1. SnMg2Te4 in I-42m: DD-PBE0 calculated direct band gap 2.077 eV
2. HgLi2GeS2Se2 in Fmm2, on the lattice of Li2HgSiS2Se2: DFT (PBEsol) B0 44 GPa
3. AlFe2Hf in Fm-3m, +2% uniaxial strain along [110]: HISS total magnetic moment per atom 0.25 μB per atom
4. Zn5Be2S7 in R3m: HSE06 hybrid DFT calculated direct band gap 3.701 eV, mh* (harmonic average over directions) 0.549 m0
5. GaRh3 in Fm-3m: r2SCAN meta-GGA (remark: doubtful: the cell is unstable against strain in DFT) elastic stiffness constant C11 207.2 GPa, elastic stiffness constant C12 224.4 GPa, elastic stiffness constant C44 101.2 GPa
6. α-quartz GeO2, +1.5% uniaxial strain along [1-100]: HSE06 hybrid DFT volume per atom 14.2 Å^3/atom [measured: unstrained GeO2 (P3121): volume = 13.54 Å³/atom (298 K, diffraction)]
7. SnCdS in Cmcm, at 1 GPa: optB88-vdW volume per atom 24.8 Å^3/atom
8. GaAs5Se6Te3 in P3m1, -1.5% biaxial strain in the (0001) plane: r2SCAN+D3(BJ) volume per atom 23.9 Å^3/atom
9. Cu5Co in P4/mmm: MACE-MPA-0 (machine-learned potential) E_form 0.06 eV/atom
10. CuRu5Nb4 in C2/m: r2SCAN+rVV10 average DOS within approximately ±0.2 eV of the Fermi level 0.488 states/eV per atom
11. TeSe in Fm-3m: r2SCAN-L E_form 0.15 eV/atom
12. ZnMnLa2As2S2 in P-4m2, +0.5% biaxial strain in the (100) plane: HSE06 hybrid DFT largest local magnetic moment (spin contribution) 4.241 μ_B
13. ZnNi4Sc in F-43m: OFR2 volume per atom 12.3 Å^3/atom
14. HgCu2SiSeS2Te in Cm: r2SCAN meta-GGA a-axis length 8.146 angstrom, b lattice parameter 8.091 angstrom, unit-cell edge length c 6.683 angstrom, density 5.862 g cm⁻³, nearest-neighbor distance averaged over all atoms 2.316 angstrom, angle β between the conventional lattice vectors a and c 126.3 deg
15. AlCdPTe in R3m: HSE12 calculated band gap Eg 1.50 eV
16. Ni4PtCo2Fe in Pmmm: HISS total magnetic moment per atom 1.42 μB per atom
17. Sn4AgAu in C2/m: DFT-LDA (remark: doubtful: it includes the strain energy of another functional's geometry) relative energy E_rel (reference: Imma structure) -13.17 meV per atom
18. AgPt2 in I4/mmm: DFT (PBEsol) E_form 0.03 eV/atom
19. ZnCdMgSe3 in P6_3mc, at 3 GPa: PBEsol+U electron effective mass m* 0.12 m0
20. CsNa2CdF5 in Immm: PET-MAD-S 1.6 (machine-learned potential) volume per atom 16.6 Å^3/atom
21. Xe in Fmmm: HSE06+BSE median optical excitation energy 8.191 eV
22. Pt7Au2 in P-31m: HSE06 hybrid DFT E_form 0.04 eV/atom
23. Al2PtCo3 in Cm: HSE06 hybrid DFT calculated band gap Eg 0.00 eV
24. BaZnPb2 in I4/mmm: DFT (PBEsol) E_form -0.29 eV/atom
25. Ru5NbSi4 in P4/mmm: DFT (PBEsol) B0 271 GPa
26. AgKO2 in Pmmm: r2SCAN meta-GGA volume per atom 15.7 Å^3/atom
27. CdZnAgPd in F-43m: r2SCAN meta-GGA volume per atom 16.3 Å^3/atom
28. VWZr2C4 in R-3m, on the lattice of VWTi2C4: r2SCAN meta-GGA average DOS within approximately ±0.2 eV of the Fermi level 0.315 states/eV per atom
29. Pb3O4 in Pbam, -0.5% biaxial strain in the (001) plane: DFT (PBEsol) electron effective mass m* 0.57 m0
30. Ga3Al5N8 in C222, -0.75% uniaxial strain along [100]: r2SCAN meta-GGA strain energy 0.839 meV per atom, stress along the uniaxial loading direction (positive for tension) -3.909 GPa
31. SnFe5 in C2/m, no spin: vdW-DF2 (remark: doubtful: it includes the strain energy of another functional's geometry) relative energy vs. the run started from ferromagnetic order 330.7 meV per Fe atom
32. IrMnP in P-62m: DFT (PBEsol) E_form -0.46 eV/atom